First-principles data

| crystal | symmetry | system | functional | remark | result | experiment |
|---|---|---|---|---|---|---|
| RuRhGa2 | Fm-3m | - | WC | - | calculated band gap 0.00 eV | - |
| GeO₄Sn | P2₁/c, No. 14 | - | SevenNet-0 (machine-learned potential) | - | volume 11.1 Å³/atom | - |
| NbWO4 | I-4m2 | (100) surface, 8.0 Å film | optB86b-vdW | - | work function 3.86 eV | - |
| fluorite-type F₂Sr | - | (111) facet, 6.6 Å slab | LDA | doubtful: it includes the strain energy of another functional's geometry | surface energy 0.52 J/m2 | surface energy = 0.42 J/m² (single crystal, (111) face, cleavage) |
| Fe₃Ni₂ | Fmmm, No. 69 | (010) facet, 5.6 Å slab | PBEsol | - | density of states within about 0.2 eV of the Fermi level 1.176 states/eV per atom; spin polarisation near the Fermi level -63.72 %; largest spin moment on one atom 2.822 μB | - |
| 2H-GaP | - | - | PBE | - | calculated smallest direct gap 1.288 eV | GaP (P63mc): band gap = 2.19 eV (nanostructure, film, 10 K, photoluminescence excitation) |
| AsCd₂Cl | P3m1, No. 156 | (112̄0) facet, 4.4 Å slab | r²SCAN | - | ionization potential 5.73 eV | - |
| AlIn₂N₆Sc₂Y | C2, No. 5 | - | PBE | doubtful | hole mass (harmonic mean over directions) 0.792 m_e | - |
| zinc blende GeSi | - | neutral antisite silicon on the germanium sublattice, 32-atom cell, Si-rich growth conditions | PBE | doubtful | formation energy 0.01 eV | - |
| Ca₂N | R3̄m, No. 166 | (112̄0) facet, 5.3 Å slab | LDA | - | work function 2.60 eV | Ca2N (R-3m): work function = 2.6 eV (photoemission) |
| HfO₄W | P2₁, No. 4 | (100) facet, 9.8 Å slab | LAK | doubtful: it includes the strain energy of another functional's geometry | surface energy 1.39 J/m2 | - |
| CaF2-type CoSi₂ | - | neutral vacant silicon site, 24-atom supercell | LDA | - | density of states within about 0.4 eV of the Fermi level 0.431 states/eV per atom | - |
| Pt2GeSi | Pmc21 | - | PBE | - | formation energy -0.53 eV/atom | - |
| Ag₆Au | R3̄, No. 148 | (112̄0) facet, 11.4 Å slab | PBE | doubtful: it includes the strain energy of another functional's geometry | surface energy 0.85 J/m2 | - |
| Rb2B2SeS5 | P21 | - | PBEsol | - | hole mass (harmonic mean over directions) 1.277 m_e; energy of mixing from RbBSe3 and RbBS3 in the P21/c structure -6.189 meV/atom | - |
| Ag | - | (10-10) film, about 7 Å thick, with Au for the outermost Ag | PBEsol | - | mean distance to the nearest neighbour 2.820 Å; height between the outermost atoms 6.185 Å; distance from a replaced site to the nearest atom of the rest of the film 2.798 Å | - |
| α-HgNa | - | (001) facet, 8.0 Å slab | LDA | doubtful: it includes the strain energy of another functional's geometry | surface energy 0.39 J/m2 | - |
| CdTe₂Zn | R3m, No. 160 | (112̄0) facet, 9.0 Å slab | PW91 | - | surface energy 0.23 J/m2 | - |
| wurtzite CdTe | P6₃mc, No. 186 | (112̄0) facet, 13.8 Å slab | PBEsol | - | surface energy 0.24 J/m2 | - |
| Al2B3As3P2 | Cm | - | PBEsol | - | volume 16.0 Å³/atom | - |
| CNbTi | P3m1, No. 156 | (112̄0) facet, 7.7 Å slab | PBE | - | mean distance to the nearest neighbour 2.079 Å; distance between the film's outermost nuclei 6.073 Å; shortest distance between two atoms 2.016 Å | - |
| PdNi | P-6m2 | Co substituting for Ni, 1 in 18 | PBEsol | - | density of states within about 0.4 eV of the Fermi level 1.609 states/eV per atom; spin polarisation near the Fermi level -62.47 %; largest spin moment on one atom 2.018 μB | - |
| Bi₂SeTe₂ | R3̄m, No. 166 | sheet, 1L | LDA | - | electron affinity 4.67 eV | - |
| InGa3Al2N6 | R3 | neutral N vacancy (site 1 of 4), 24-atom cell | PBEsol | - | mean outward shift of the defect site's first shell of neighbours -0.013 Å; largest shift of a host atom 0.088 Å | - |